Simulation summary

Na2LiSb in P63mc, hexagonal by PET-OMAD-S (machine-learned potential) → atomic volume 25.8 Å³/atom
LiC in Immm, orthorhombic, at 2 GPa by PET-OMat-S+D3(BJ) (machine-learned potential) → atomic volume 10.6 Å³/atom [experiment: LiC (Immm) at ambient pressure: volume 11.99 Å³/atom (diffraction)]
sphalerite (ZnS) by PET-OMat-S (machine-learned potential) → atomic volume 20.2 Å³/atom [experiment: volume 19.84 Å³/atom (diffraction)]
fcc Ir in Fm-3m, at 4 GPa by PBE → atomic volume 14.4 Å³/atom [experiment: Ir (Fm-3m) at ambient pressure: volume 14.15 Å³/atom (diffraction)]
Ta in Im-3m, +0.5% biaxial strain in the (001) plane by spline MEAM (force field) → atomic volume 18.4 Å³/atom [experiment: unstrained Ta (Im-3m): volume 18.06 Å³/atom (diffraction)]
In in I4/mmm, +1% uniaxial strain along [100] by PET-OMAD-S (machine-learned potential) → atomic volume 25.6 Å³/atom [experiment: unstrained In (I4/mmm): volume 26.14 Å³/atom (diffraction)]
LuTi3H8 in Pm-3m by PBE → atomic volume 8.0 Å³/atom
PtS in P42/mmc, at 5 GPa by PET-OMAD-S (machine-learned potential) → atomic volume 17.6 Å³/atom [experiment: PtS (P42/mmc) at ambient pressure: volume 18.36 Å³/atom (diffraction)]
CdHgS2 in P3m1, trigonal by PBEsol → atomic volume 25.2 Å³/atom
Cu2O in Pn-3m, +1% biaxial strain in the (001) plane by PBEsol → atomic volume 12.7 Å³/atom [experiment: unstrained Cu2O (Pn-3m): volume 12.96 Å³/atom (diffraction)]
InGaN2 in R3m, rhombohedral, +3.6% uniaxial strain along [0001] by PBEsol → atomic volume 13.7 Å³/atom
rhombohedral KNbO3 in R3m, rhombohedral by PET-OMAD-S (machine-learned potential) → atomic volume 12.9 Å³/atom [experiment: KNbO3 (P4mm): volume 12.98 Å³/atom (diffraction)]